DFT results

Crystal	Space group	Case	Functional	Remark	Result	experimental value
aluminium monosulfide (AlS)	-	free-standing 2D crystal, keeping the GaS lattice	optB88-vdW	without LO-TO splitting	ω_max(Γ) 487 cm-1	-
FeNi	R-3m	-	DFT (PBE)	doubtful: it includes the strain energy of another functional's geometry	ΔE relative to the CsCl-type structure -74.63 meV atom⁻¹	-
Th₂Al intermetallic	I4/mcm	-	r2SCAN meta-GGA	-	lowest Γ-point phonon frequency excluding acoustic modes (imaginary reported as negative) 70.20 cm-1	-
lithium carbide LiC	Immm	(100) biaxial strain, ε∥ = -2.25%, ε⊥ = 0	PBE0@PBE	-	computed energy gap 5.41 eV	-
Cd₂HgSTe₂	P3m1	-	DFT (PBE)	-	bulk modulus B0 38 GPa	-
TiFe₅Co₆ intermetallic	P2/m	sheared by +1.5% between the [001] and [010] axes	DFT-LDA	doubtful	density of states N(E) averaged over approximately EF ± 0.4 eV 1.071 states/eV per atom; spin polarization ratio near the Fermi energy -49.07 %	-
ordered In₀.₈Ga₀.₂P	Imm2	-	HSE06 hybrid DFT	-	computed energy gap 1.64 eV	In0.8Ga0.2P (alloy, F-43m): band gap = 1.54 eV (single crystal, 300 K, direct, absorption)
Rb₄PBr	P-6m2	-	PBE+D3(BJ)	-	lowest Γ-point phonon frequency excluding acoustic modes (imaginary reported as negative) 36.81 cm-1	-
Ni₂NBr	P3m1	under 5 GPa	PET-MAD-S 1.6 (machine-learned potential)	-	volume 13.6 A^3/atom	-
copper antimony disulphide (CuSbS₂)	Pnma	-	PBE+D3(BJ)	-	volume 20.0 A^3/atom	volume = 20.70 Å³/atom (diffraction)
HfNb2Mo3N6	P-6m2	P-6m2 order with 33% unlike pairs	PET-OMAD-S (machine-learned potential)	-	volume 10.2 A^3/atom	-
ilmenite-type lithium metatantalate	R-3	-	GW (G₀W₀@PBEsol)	-	computed lowest direct bandgap 6.450 eV	LiTaO3 (R3c): smallest direct gap = 4.9 eV (298 K)
WSSe	P-3m1	-	DFT-LDA	-	volume 18.3 A^3/atom	-
La₂CuIn intermetallic	P4/mmm	-	MACE-MPA-0 (machine-learned potential)	without LO-TO splitting	ω_max(Γ) 106 cm-1	-
ordered W₀.₆Mo₀.₄	Fmmm	(001) biaxial strain, ε = -2%	PET-OMat-S (machine-learned potential)	-	strain energy per atom 19.94 meV atom⁻¹; avg. in-plane stress (+ = tension) -10.40 GPa	-
ordered YSc₀.₅In₀.₅N₂	P2/m	-	DFT (PBEsol)	-	transverse wave speed cT in a polycrystalline solid 4.209 km s⁻¹; Debye temperature from elastic wave velocities 589.9 K	-
Ti₂NbAl₅ intermetallic	Pmm2	-	DFT (PBEsol)	-	density of states N(E) averaged over approximately EF ± 0.2 eV 0.486 states/eV per atom	-
tantalum niobium carbide Ta₆NbC₇	Immm	-	r2SCAN meta-GGA	-	lattice parameter a 3.154 Å; b lattice parameter 4.469 Å; lattice constant c 22.10 Å; calculated density 13.46 g/cm3; average nearest-neighbor distance ⟨dNN⟩ 2.226 Å; shortest Ta nearest-neighbour distance 2.218 Å	-
elemental selenium (Se)	P3₁21	(0001) biaxial strain, ε = -0.8%	PBE+D3	-	volume 25.1 A^3/atom	unstrained Se (P3121): volume = 26.10 Å³/atom (diffraction)
NbWSSe₃	P3m1	(0001) biaxial strain, ε = +1%	PBE+D3(BJ)	-	lattice parameter a 3.344 Å; lattice constant c 12.48 Å; calculated density 7.498 g/cm3; average nearest-neighbor distance ⟨dNN⟩ 2.529 Å; shortest Se nearest-neighbour distance 2.558 Å; longest Se bond length in the first coordination shell 2.580 Å	-
BaAg₅ intermetallic	P6/mmm	-	DFT (PBEsol)	-	calculated density 8.143 g/cm3; average nearest-neighbor distance ⟨dNN⟩ 2.880 Å; lattice parameter a 4.643 Å; lattice constant c 7.391 Å; first-shell ⟨d⟩ at the Ag site 2.887 Å	a = 5.72, c = 4.645 Å (diffraction)
CsCl-type ScAg	-	-	DFT (PBEsol)	-	volume 19.4 A^3/atom	volume = 19.86 Å³/atom (diffraction)
AgZn intermetallic	P4/mmm	initial space group Cmmm	DFT (PBEsol)	-	volume 15.2 A^3/atom	AgZn (Pm-3m): volume = 15.72 Å³/atom (diffraction)
cadmium diiodide (CdI₂)	-	free-standing 2D crystal	r2SCAN meta-GGA	without LO-TO splitting	ω_max(Γ) 146 cm-1	-